Calculated properties

Compound	Symmetry	Theory	Volume [Å^3/atom]	expt.
K2Ce(PO4)2	I41/amd	revPBE	17.0	volume 15.86 Å³/atom (diffraction)
brucite Mg(OH)2	P-3m1	PBEsol	7.9	volume 8.15 Å³/atom (diffraction)
Pb2MnO4	P-421c	SCAN	15.1	volume 14.98 Å³/atom (diffraction)
CePt	Cmcm	PBE	23.7	volume 23.78 Å³/atom (diffraction)
ZrB12	Fm-3m	PBEsol, at 300 K with vibrations, on the crystal relaxed again in that	7.8	volume 7.81 Å³/atom (140 K, diffraction)
cubic TiBr4	-	PBE+D3	34.5	volume 35.67 Å³/atom (diffraction)
Pt5Se4	P21/c	LDA	18.0	volume 18.35 Å³/atom (diffraction)
CuH	P63mc	r2SCAN+rVV10	7.8	volume 8.36 Å³/atom (diffraction)
Pb2NbO2(SeO3)2Cl	P21	MS2	16.7	volume 16.40 Å³/atom (293 K, diffraction)
Mo	Im-3m	revPBE+D3	15.1	volume 15.57 Å³/atom (diffraction)
columbite MgNb2O6	-	RPBE	12.0	volume 11.31 Å³/atom (diffraction)
L21 Ni2NbAl	-	r2SCAN+D3	13.0	-
rock-salt LaP	Fm-3m	revPBE+D3	26.5	volume 27.34 Å³/atom (diffraction)
NiCO3	R-3c	PBE0	9.0	volume 8.98 Å³/atom (diffraction)
L12 ScPt3	Pm-3m	PET-OMATPES (a learned potential that was trained on r2SCAN), at its own relaxed structure and not DFT's	15.8	volume 15.50 Å³/atom (diffraction)
antifluorite K2Se	Fm-3m	RPBE	41.3	volume 37.69 Å³/atom (diffraction)
L12 LuPt3	Pm-3m	PBE+D3	16.4	volume 16.33 Å³/atom (diffraction)
tetragonal BiOBr	P4/nmm	HSE06	23.3	volume 20.64 Å³/atom (diffraction)
NdB6	Pm-3m	PBEsol	9.9	volume 10.05 Å³/atom (diffraction)
Co2FeGa	Fm-3m	r2SCAN+D3	11.2	volume 11.80 Å³/atom (diffraction)
KB6	Pm-3m	r2SCAN-L	10.6	-
MnPS3	C2/m	vdW-DF-cx	19.8	-
RbC8	Fddd	rVV10	13.6	-
HoAu3	Pmmn	optB88-vdW	19.9	volume 19.13 Å³/atom (diffraction)